TaMo5HTe8 (P-1), (001) surface by RPBE → Ead of O using RPBE -0.62 eV, Ead of C using RPBE 3.42 eV, RPBE adsorption energy difference E_ads(C) − E_ads(O) 4.04 eV
V15TlS2 (I4/mmm) by DFT-r2SCAN (remark: the magnetic order is undecided) → maximum local magnetic moment 1.25 Bohr magnetons, saturation magnetization 0.02 T, magnitude of the spin polarization at the Fermi level 5 %
Fe6Ru7Ga (R-3) by DFT-r2SCAN → formation enthalpy 0.0 eV per atom
Ag2ZnTiS4 (110) surface (I-4), slab: large by the study of adsorption in HSE06 (starting from r²SCAN's structures) → ΔE_ads(CO) at the HSE06 level -0.31 eV
Ni3Pt2 (P-1) by DFT-r2SCAN → formation enthalpy -0.1 eV per atom
K2SeS4 (P-1) by HSE06+D3 → theoretical minimum direct band gap 2.03 eV, theoretical band gap in the presence of spin-orbit coupling 2.03 eV, crystallographic density Dx 2.51 g/cc, energy relative to competing phases 23 meV/atom
FeAs2O4 (P42/mbc) by r²SCAN+U → theoretical Eg 2.3 eV
Pd5Au4Sn (Cmmm), pair: Au Pd by PET-MAD, in a cluster expansion on structures that the potential relaxed and DFT didn't → critical temperature for disordering predicted by a machine-learned interatomic potential's cluster expansion 1290 K, anti-site defect concentration at T = 1000 K (MLIP-trained CE) 17.5 %, cluster-expansion ordering energy based on a machine-learned interatomic potential 84 meV/atom
NaSr3GaSb2Te2 (P21/c), neutral Te vacancy by r²SCAN+rVV10 → change in total supercell magnetisation on introducing a vacancy 0.00 Bohr magnetons
FeRh3Al4 (P4/mmm) by DFT-r2SCAN → volume 13 Å³/atom
CsRbAgNbS4 (C2/c) by DFT-HSE06 → theoretical minimum direct band gap 3.23 eV
Ca6Cu22Ga (Fm-3m) by DFT-r2SCAN → crystallographic density Dx 6.32 g/cc, energy relative to competing phases 38 meV/atom, cohesive energy (E_coh) 3.59 eV per atom, electronic density of states at the Fermi level N(EF) 0.28 per eV per atom
Ge2AsP (P63mc) by DFT-HSE06 → theoretical Eg 1.1 eV
LuCuSe2 (P63mc) by DFT-r2SCAN → volume 22 Å³/atom
Nb6CuTe (211) surface (Pm-3) by DFT-r2SCAN → γ_surf 1.8 J/m²
Mg4RuRh6P6 (Im-3m) by DFT-PBEsol → bulk modulus K 182 GPa
InTaF8 (P4/m) by r²SCAN+rVV10 → crystallographic density Dx 3.28 g/cc, cohesive energy (E_coh) 4.84 eV per atom
KLiY2Ge2S6 (P21/m) by r²SCAN+rVV10 → total magnetic moment per atom 0.0 μ_B/atom
La3YRu6Os2 (R-3m) by DFT-r2SCAN → formation enthalpy -0.2 eV per atom
KGeTaO5 (P-1) by DFT-r2SCAN → volume 13 Å³/atom [experiment: KGeTaO5 (Pna21): volume = 15.31 Å³/atom (diffraction)]
RaSr2(O2)3 (C2/c) by DFT-r2SCAN → shear elastic modulus 34 GPa, E-modulus 88 GPa
GaZr4N4 (P4mm) by DFT-r2SCAN → shear elastic modulus 93 GPa, E-modulus 240 GPa
beryllium silicate (I-42d) by DFT-r2SCAN → high-frequency dielectric constant ε∞ (r2SCAN) 2.93
BaLaScO4 (Pnma) by a calculation of effective masses (r²SCAN on HSE06's structure, without spin-orbit coupling) → magnitude of the exchange splitting of the conduction band edge 0.00 eV, interband spacing to the next-higher band at the electron band edge 0.46 eV, minimum splitting between the top two valence bands near the VBM 0.00 eV, hole effective mass in the lightest direction 1.55 m_e, hole effective mass in the heaviest direction 6.57 m_e, energy separation between the VBM and the opposite-spin valence band edge 0.00 eV